Computed values

cadmium metaborate (space group Cccm, no. 66), +1.6% strain along [100], no Poisson relaxation by r2SCAN+D3(BJ)-ATM → theoretical direct gap Eg,dir 3.791 eV
Ga3SeS (space group P2/m, no. 10) by vdW-DF3-opt2 → mean atomic volume 20.5 Å^3/atom
ZnCdGa4O8 (space group F-43m, no. 216) by r²SCAN → effective mass of electrons 0.24 m₀
Pd2B (space group C2/m, no. 12), in the Ni2B lattice by r²SCAN → average DOS within approximately ±0.2 eV of the Fermi level 0.216 states/eV per atom
LuMnNO (space group P4/mmm) by HSE (remark: not the ground state) → net magnetic moment μ 1.25 μB per atom
Hf3Nb5Ru4 (space group I4/mmm, no. 139), +2% strain along [001], no Poisson relaxation by SevenNet-l3i5 (machine-learned potential) (remark: without LO-TO splitting) → top zone-centre optical mode 163 cm-1
TlInCl4Br2 (space group P1, no. 1) by r2SCAN+D3(BJ) → enthalpy of formation -1.13 eV atom⁻¹
AuCu (space group Pm-3m, no. 221) by optB88-vdW → mean atomic volume 15.1 Å^3/atom [observed: AuCu (P4/mmm): volume = 14.39 Å³/atom (diffraction)]
C2F4S2 (space group P21/c, no. 14) by GW (G₀W₀@PBEsol) → theoretical bandgap 5.93 eV
MgGaAlSeS2Te (space group P1, no. 1) by PET-OMAD-S+D3(BJ) (machine-learned potential) → incompressibility 39 GPa
TaTiGe2 (space group P2/m, no. 10) by r²SCAN → mean atomic volume 16.3 Å^3/atom
Ca2LaAl9 (space group R-3m, no. 166) by GGA-PBEsol → average DOS within approximately ±0.4 eV of the Fermi level 0.462 states/eV per atom, shear modulus (VRH average) 41.34 GPa, polycrystalline Young's modulus (Hill) 102.9 GPa, second-order elastic constant C11 123.7 GPa, second-order elastic constant C12 40.99 GPa, second-order elastic constant C13 35.36 GPa